Simulation summary

Cd$_2$Zn$_3$Se$_3$Te$_2$ (R3m) by Stillinger-Weber (force field) -> c$_{44}$ 23.25 GPa, Poisson's ratio from the Hill-averaged bulk and shear moduli 0.307, v$_L$ (polycrystal) 4.100 km/s, transverse acoustic velocity v$_T$ in polycrystalline form 2.162 km/s, Debye temperature derived from elastic moduli 240.4 K
ZrSi$_5$N$_8$ (I$\bar{4}$) by PET-OMat-S (machine-learned potential) (remark: doubtful: the cell is unstable against strain in DFT) -> c$_{44}$ 129.2 GPa
Co9Pt2Pd (P4/mmm) by SevenNet-l3i5 (machine-learned potential) -> c$_{44}$ 125.9 GPa
Cr$_2$Fe$_2$C (P4/mmm) by MACE-MPA-0 (machine-learned potential) -> c$_{44}$ 94.88 GPa, Poisson's ratio from the Hill-averaged bulk and shear moduli 0.261, v$_L$ (polycrystal) 6.821 km/s, transverse acoustic velocity v$_T$ in polycrystalline form 3.880 km/s, Debye temperature derived from elastic moduli 583.8 K
ScIn$_2$AlO$_6$ (R3) by MACE-MPA-0+D3(BJ) (machine-learned potential) -> c$_{44}$ 77.97 GPa
Ga$_3$AlIn$_2$N$_6$ (P31m) by PET-OMat-S+D3(BJ) (machine-learned potential) -> c$_{44}$ 75.96 GPa, Poisson's ratio from the Hill-averaged bulk and shear moduli 0.268, Vickers hardness (empirical model) 13.16 GPa, v$_L$ (polycrystal) 6.754 km/s, transverse acoustic velocity v$_T$ in polycrystalline form 3.801 km/s, Debye temperature derived from elastic moduli 540.8 K
Ir$_2$Pt$_2$GeSi (P3m1) by PET-OMat-S (machine-learned potential) -> c$_{44}$ 83.81 GPa
Cd6Se5Te (P3m1) by SevenNet-0 (machine-learned potential) -> c$_{44}$ 10.38 GPa, Poisson's ratio from the Hill-averaged bulk and shear moduli 0.374, v$_L$ (polycrystal) 3.264 km/s, transverse acoustic velocity v$_T$ in polycrystalline form 1.462 km/s, Debye temperature derived from elastic moduli 156.4 K
K$_3$Cl$_2$I (P$\bar{6}$m2) by SevenNet-l3i5+D3(BJ) (machine-learned potential) -> c$_{44}$ 8.21 GPa
PbSnC$_2$ (P$\bar{4}$m2) by DFT (LDA) -> c$_{44}$ 97.95 GPa, Poisson's ratio from the Hill-averaged bulk and shear moduli 0.229, v$_L$ (polycrystal) 4.940 km/s, transverse acoustic velocity v$_T$ in polycrystalline form 2.929 km/s, Debye temperature derived from elastic moduli 375.2 K
Ta$_6$AlSiC$_4$ (P$\bar{6}$m2) by PET-OMat-S (machine-learned potential) -> c$_{44}$ 175.8 GPa, Poisson's ratio from the Hill-averaged bulk and shear moduli 0.252, v$_L$ (polycrystal) 5.769 km/s, transverse acoustic velocity v$_T$ in polycrystalline form 3.321 km/s, Debye temperature derived from elastic moduli 464.8 K
fcc Pt by DFT-PBEsol -> c$_{44}$ 79.02 GPa, Poisson's ratio from the Hill-averaged bulk and shear moduli 0.393, v$_L$ (polycrystal) 4.161 km/s, transverse acoustic velocity v$_T$ in polycrystalline form 1.747 km/s, Debye temperature derived from elastic moduli 238.3 K [lab value: C44 76.5 GPa (fcc), Poisson's ratio 0.377 (293 K), longitudinal speed of sound 3.96 km/s (298 K), transverse speed of sound 1730 m/s, or 1.73 km/s (293 K), Debye temperature 240 K (low-temperature value)]
B2 CoAl (Pm$\bar{3}$m) by DFT-PBEsol -> c$_{44}$ 152.2 GPa, Poisson's ratio from the Hill-averaged bulk and shear moduli 0.246, v$_L$ (polycrystal) 7.454 km/s, transverse acoustic velocity v$_T$ in polycrystalline form 4.326 km/s, Debye temperature derived from elastic moduli 637.9 K [lab value: Debye temperature 630 K (calorimetric, adiabatic low-temperature calorimetry)]
Li$_2$NbOsO$_6$ (R3) by SevenNet-0 (machine-learned potential) -> c$_{44}$ 82.74 GPa
TiNbMo$_2$ (Fm$\bar{3}$m) by DFT-PBEsol -> c$_{44}$ 33.97 GPa, Poisson's ratio from the Hill-averaged bulk and shear moduli 0.394, v$_L$ (polycrystal) 5.558 km/s, transverse acoustic velocity v$_T$ in polycrystalline form 2.328 km/s, Debye temperature derived from elastic moduli 312.6 K
BaSn$_2$Bi$_2$ (P$\bar{3}$m1) by PET-OMat-S (machine-learned potential) -> c$_{44}$ 9.58 GPa, Poisson's ratio from the Hill-averaged bulk and shear moduli 0.414
Ti$_3$Co$_3$Ge$_2$Si (P$\bar{6}$) by SevenNet-l3i5 (machine-learned potential) -> c$_{44}$ 73.82 GPa, Poisson's ratio from the Hill-averaged bulk and shear moduli 0.338, v$_L$ (polycrystal) 5.854 km/s, transverse acoustic velocity v$_T$ in polycrystalline form 2.895 km/s, Debye temperature derived from elastic moduli 406.4 K
Zn$_4$S$_2$SeTe (P3m1) by Stillinger-Weber (force field) -> c$_{44}$ 30.60 GPa, Poisson's ratio from the Hill-averaged bulk and shear moduli 0.327, v$_L$ (polycrystal) 5.492 km/s, transverse acoustic velocity v$_T$ in polycrystalline form 2.784 km/s, Debye temperature derived from elastic moduli 326.5 K
ScTaFeCo (P4mm) by PET-OMat-S (machine-learned potential) -> c$_{44}$ 65.45 GPa, Poisson's ratio from the Hill-averaged bulk and shear moduli 0.289, v$_L$ (polycrystal) 4.985 km/s, transverse acoustic velocity v$_T$ in polycrystalline form 2.715 km/s, Debye temperature derived from elastic moduli 366.6 K
Au (Fm-3m) by DFT-PBEsol -> c$_{44}$ 35.45 GPa [lab value: C44 42 GPa (cubic, single crystal, 296.5 K)]
InTe (P6$_3$/mmc) by PET-OMat-S+D3(BJ) (machine-learned potential) -> c$_{44}$ 9.38 GPa
Mn2CoAgSb2 (R3m) by MACE-MPA-0 (machine-learned potential) -> c$_{44}$ 28.05 GPa
Cu3Au-type TaIr$_3$ by DFT-PBE -> c$_{44}$ 256.6 GPa, Poisson's ratio from the Hill-averaged bulk and shear moduli 0.244, v$_L$ (polycrystal) 5.373 km/s, transverse acoustic velocity v$_T$ in polycrystalline form 3.125 km/s, Debye temperature derived from elastic moduli 417.7 K
BiIn3O6 (R3) by MACE-MPA-0 (machine-learned potential) -> c$_{44}$ 52.12 GPa, Poisson's ratio from the Hill-averaged bulk and shear moduli 0.331, v$_L$ (polycrystal) 5.100 km/s, transverse acoustic velocity v$_T$ in polycrystalline form 2.566 km/s, Debye temperature derived from elastic moduli 354.9 K
Al2PAs (R3m) by GFN1-xTB (tight binding) -> c$_{44}$ 29.41 GPa
YScInN$_3$ (I4mm) by MACE-MPA-0 (machine-learned potential) -> c$_{44}$ 109.2 GPa, Poisson's ratio from the Hill-averaged bulk and shear moduli 0.234, v$_L$ (polycrystal) 6.664 km/s, transverse acoustic velocity v$_T$ in polycrystalline form 3.926 km/s, Debye temperature derived from elastic moduli 547.6 K
Zn$_6$S$_3$SeTe$_2$ (P3m1) by PET-OMat-S (machine-learned potential) -> c$_{44}$ 22.71 GPa
NbZr$_2$O$_6$ (P$\bar{3}$m1) by MACE-MPA-0 (machine-learned potential) -> c$_{44}$ 148.6 GPa
YIn2BN4 (I4/mmm) by PET-OMAD-S (machine-learned potential) -> c$_{44}$ 40.82 GPa
TlRbH$_2$ (P4/mmm) by DFT-PBEsol (remark: doubtful) -> c$_{44}$ 5.19 GPa, Poisson's ratio from the Hill-averaged bulk and shear moduli 0.258, v$_L$ (polycrystal) 2.419 km/s, transverse acoustic velocity v$_T$ in polycrystalline form 1.382 km/s, Debye temperature derived from elastic moduli 170.0 K
Cd$_3$HgZn$_2$S$_6$ (P3m1) by PET-MAD-S 1.6 (machine-learned potential) -> c$_{44}$ 15.66 GPa, Poisson's ratio from the Hill-averaged bulk and shear moduli 0.366, v$_L$ (polycrystal) 4.137 km/s, transverse acoustic velocity v$_T$ in polycrystalline form 1.902 km/s, Debye temperature derived from elastic moduli 222.7 K
MgCa2Zn2O5 (R3m) by MACE-MPA-0 (machine-learned potential) -> c$_{44}$ 8.13 GPa